Calculated properties

MACE-MPA-0 (machine-learned potential) gives CoIr (R-3m, no. 166) (ε_biax = +0.5% in the (0001) plane) a cell volume per atom of 13.1 Å3/atom. PET-MAD-S 1.6 (machine-learned potential) gives Ge5Sn7 (Cm, no. 8) a cell volume per atom of 30.2 Å3/atom. r²SCAN predicts that niningerite (MgS) has a cell volume per atom of 17.5 Å3/atom. In the lab, it shows a volume of 17.61 Å³/atom (diffraction). rev-vdW-DF2 gives Ga3InSSe3 (P3m1, no. 156) (under an applied pressure of 3 GPa) a cell volume per atom of 23.3 Å3/atom. GGA-PBEsol gives GePdPt3Si3 (Pm, no. 6) a cell volume per atom of 15.1 Å3/atom. GGA-PBEsol gives CrHfN3Zr (P3m1, no. 156) (+1.5% [1-100] uniaxial strain) a cell volume per atom of 10.5 Å3/atom. LDA gives SnSi4Ge5 (I-4m2) (+1% uniaxial strain along [110]) a cell volume per atom of 21.9 Å3/atom. SevenNet-l3i5 (machine-learned potential) gives NiPdPt2 (Pmmm, no. 47) a cell volume per atom of 14.5 Å3/atom. AM05 predicts that NbO4W (Cmmm, no. 65) (ε_biax = -0.8% in the (001) plane) has a cell volume per atom of 11.2 Å3/atom. MACE-MPA-0 (machine-learned potential) predicts that Ag3Co (P-6m2, no. 187) (ε_biax = +2% in the (0001) plane) has a cell volume per atom of 16.8 Å3/atom. GGA-PBEsol gives MgTaNbO6 (P-421m) (-2.4% uniaxial strain along [001]) a cell volume per atom of 11.3 Å3/atom. PET-MAD-S 1.6 (machine-learned potential) gives CdHgTe2 (Pmn21) a cell volume per atom of 35.4 Å3/atom. RPBE predicts that AsGaInN (P3m1, no. 156) has a cell volume per atom of 20.3 Å3/atom. r²SCAN gives Ge2HfN4 (Pm, no. 6) a cell volume per atom of 13.8 Å3/atom. PET-OMat-S (machine-learned potential) gives InAlB2N4 (Pm) a cell volume per atom of 10.5 Å3/atom. PBE+D3(BJ) gives ordered GaSe0.75S0.25 (P3m1, no. 156) (ε_biax = -2% in the (0001) plane) a cell volume per atom of 23.1 Å3/atom. SevenNet-l3i5 (machine-learned potential) gives Hg4S6Si (Cc, no. 9) a cell volume per atom of 25.0 Å3/atom. Experiment gives it a volume of 22.96 Å³/atom (diffraction). rigid-ion Morse (force field) predicts that O6Si2Ti (C2, no. 5) has a cell volume per atom of 14.4 Å3/atom. GGA-PBEsol gives GaIn2Te4Tl (I222, no. 23) a cell volume per atom of 29.8 Å3/atom. GGA-PBEsol predicts that Ge2N8Si3Sn (C2, no. 5) (ε_biax = +1% in the (001) plane) has a cell volume per atom of 11.2 Å3/atom. PET-MAD-S 1.6 (machine-learned potential) gives ordered W0.25Mo0.75N (Pmm2, no. 25) a cell volume per atom of 10.1 Å3/atom. PET-OMat-S (machine-learned potential) gives ordered ZnS0.5Se0.5 (Pmn2_1, no. 31) a cell volume per atom of 21.9 Å3/atom. PET-MAD-S 1.6 (machine-learned potential) predicts that HfO4Sn (Cmmm, no. 65) (+1% [100] uniaxial strain) has a cell volume per atom of 12.4 Å3/atom. r²SCAN gives Cu3Ni (Cmmm, no. 65) (under an applied pressure of 1.5 GPa) a cell volume per atom of 11.1 Å3/atom. r2SCAN+D3(BJ) gives Hf2La2O7 pyrochlore a cell volume per atom of 14.1 Å3/atom. SevenNet-0 (machine-learned potential) predicts that Hg2SeTe (P3m1) has a cell volume per atom of 34.0 Å3/atom. GGA-PBE gives ordered SnS0.2Te0.8 (I4/mmm, no. 139) a cell volume per atom of 31.4 Å3/atom. LDA gives beta-Ga2Se3 a cell volume per atom of 23.6 Å3/atom. In experiments on it, the volume is 24.56 Å³/atom (diffraction). SevenNet-0 (machine-learned potential) gives ordered Ta0.5Nb0.5Co3 (P4/mmm, no. 123) (ε_biax = -2.4% in the (100) plane) a cell volume per atom of 11.9 Å3/atom. GGA-PBE predicts that N2TaW (Pmm2, no. 25) has a cell volume per atom of 10.6 Å3/atom. PBE+D3(BJ) gives Ag2S4SiZn (P-3m1, no. 164) a cell volume per atom of 18.8 Å3/atom. GGA-PBEsol gives Li4N2Pb (I4_1/amd, no. 141) a cell volume per atom of 13.6 Å3/atom.